According to DFT (r2SCAN), tetragonal HgCuNa4O3 (P4/mmm, No. 123) has an average volume per atom of 14.8 Å³/atom.
According to r2SCAN+rVV10, tetragonal YB3O6 (I-42d, No. 122) has a heat of formation of -2.99 eV per atom.
According to hybrid DFT (HSE06), monoclinic GaTaHf3Si (C2, No. 5) has a calculated VBM–CBM gap of 0.00 eV.
According to r2SCANh, rhombohedral AlFeCu2O4 (R-3m, No. 166) has a calculated VBM–CBM gap of 1.29 eV.
At the hybrid DFT (HSE06) level, rhombohedral TeSeO6 (R-3, No. 148) shows a calculated minimum direct energy gap of 2.73 eV.
According to DFT (r2SCAN), the (210) Rh2O3(II)-type Ga2O3 surface has an ionization energy of 7.72 eV.
At the r2SCAN+rVV10 level, triclinic Zr2CO6 (P-1, No. 2) shows a mass density of 4.39 g/cm3, an energy above the lowest-energy combination of other phases of 49 meV per atom and a cohesive energy E_c of 7.03 eV per atom.
At the DFT (r2SCAN) level, orthorhombic VRhO4 (Cmcm, No. 63) shows a shear elastic modulus of 56 GPa and a Young's modulus of elasticity of 143 GPa.
According to r2SCAN+U, the (01-15) surface of Ba4Ni2ScRuO12 (R3m) (remark: may be polar) has a surface energy of 1.06 J/m².
According to DFT (r2SCAN), monoclinic TcRuCa2O6 (P21/c, No. 14) has a net magnetization of 0.00 μB/atom.
According to DFT (r2SCAN), BaAg (R-3m) (no spin) has an average volume per atom of 42.1 Å³/atom. Measurements on BaAg (Pnma) find a volume of 35.86 Å³/atom (diffraction).
At the r2SCAN+rVV10 level, monoclinic Sn2MgBaSe6 (C2/c, No. 15) shows a mass density of 4.95 g/cm3, an energy above the lowest-energy combination of other phases of 40 meV per atom and a cohesive energy E_c of 3.74 eV per atom.
According to DFT (r2SCAN), monoclinic AlLiH4 (P2/c, No. 13) has a mass density of 1.25 g/cm3 and a cohesive energy E_c of 2.64 eV per atom. As measured, AlLiH4 (P21/c) has a density of 917 kg/m³ (298 K) and a cohesive energy of 1472.7 kJ/mol, or 2.5439 eV per atom (298.15 K, atomisation enthalpy at 298 K).
At the r2SCAN+rVV10 level, hexagonal VTiTe2 (P63/mmc, No. 194) shows a mass density of 6.54 g/cm3, an energy above the lowest-energy combination of other phases of 97 meV per atom, a cohesive energy E_c of 4.35 eV per atom and a Fermi-level density of states of 0.08 per eV per atom.
At the DFT (r2SCAN) level, orthorhombic ordered Li2SrFeAlAs2.75P0.25 (Cmm2, No. 35) shows a net magnetization of 0.00 μB/atom.
According to r2SCAN+DMFT at 300 K with a fixed double counting, orthorhombic PbFe5Y12 (Immm, No. 71) (double counting: fixed, bands: r2scan, kelvin: 300) has a share of the density of states projected onto magnetic ions at the poorer gap edge in dynamical mean-field theory (0 if there is no gap or a wide band sets it) of 0.00 %.
According to DFT (r2SCAN), tetragonal NiNbLa6 (P4/nmm, No. 129) has a maximum local moment m_max of 0.12 Bohr magnetons, a spontaneous magnetization of 0.01 T, a magnitude of the spin polarisation P at the Fermi energy of 4 % and an energetic preference for ferromagnetism over the lowest-lying alternative ordering of 62 meV per magnetic atom.
According to HSE06+D3, orthorhombic BN (Pbam, No. 55) has a heat of formation of -1.30 eV per atom. In experiments on BN (hexagonal, P63/mmc), the formation enthalpy is -253.9 kJ/mol (298 K).
At the r2SCAN+U level, LiFe3Hf2V2O12 (R3) shows a mass density of 6.35 g/cm3 and an energy above the lowest-energy combination of other phases of 96 meV per atom.
At the DFT (PBEsol) level, AlCr2C MAX phase shows a bulk modulus K of 203 GPa. In the lab, it shows a bulk modulus of 138 GPa (polycrystal, ultrasonic speeds of sound).
At the hybrid DFT (HSE06) level, cubic Mn3CuLiSe4 (P-43m, No. 215) shows a calculated minimum direct energy gap of 3.08 eV.
According to DFT (r2SCAN), BaLa5Ga3 (P-1) has a heat of formation of -0.47 eV per atom.
According to r2SCAN+rVV10, Si3BP5 (P63/mmc) has a mass density of 2.72 g/cm3, an energy above the lowest-energy combination of other phases of 362 meV per atom, a cohesive energy E_c of 4.16 eV per atom and a Fermi-level density of states of 0.35 per eV per atom.
According to PBEsol against the same mixture relaxed again, triclinic FeCoLi4S4 (P1, No. 1) (compare: mixture) has a formation energy with respect to competing phases (PBEsol) of 114 meV per atom.
According to DFT (r2SCAN), orthorhombic RuScN (Pmma, No. 51) has an average volume per atom of 12.1 Å³/atom.
According to DFT (r2SCAN), orthorhombic AlCo5Si2 (Immm, No. 71) has a heat of formation of -0.35 eV per atom.
According to r2SCAN+rVV10, CuInSn2SiN4 (P-1) has a mass density of 6.23 g/cm3, an energy above the lowest-energy combination of other phases of 117 meV per atom and a cohesive energy E_c of 4.47 eV per atom.
At the r2SCAN+rVV10 level, monoclinic VIr2O7 (P21/c, No. 14) (remark: the magnetic order is undecided) shows a net magnetization of 0.00 μB/atom.
According to r2SCAN+rVV10, the (100) orthorhombic SnPbCa2Po3Te surface (Pmmm, No. 47) has a surface energy of 0.39 J/m².
According to DFT (r2SCAN), Mg3Co4Ge3 (Cm) (remark: the magnetic order is undecided) has a net magnetization of 0.06 μB/atom.
At the r2SCAN+rVV10 level, BiSc2AlTe5 (Pm) shows an average volume per atom of 32.7 Å³/atom.
According to DFT (r2SCAN), monoclinic Al2CoFe (P2/m, No. 10) has a mass density of 5.87 g/cm3, an energy above the lowest-energy combination of other phases of 32 meV per atom, a cohesive energy E_c of 4.50 eV per atom and a Fermi-level density of states of 0.34 per eV per atom.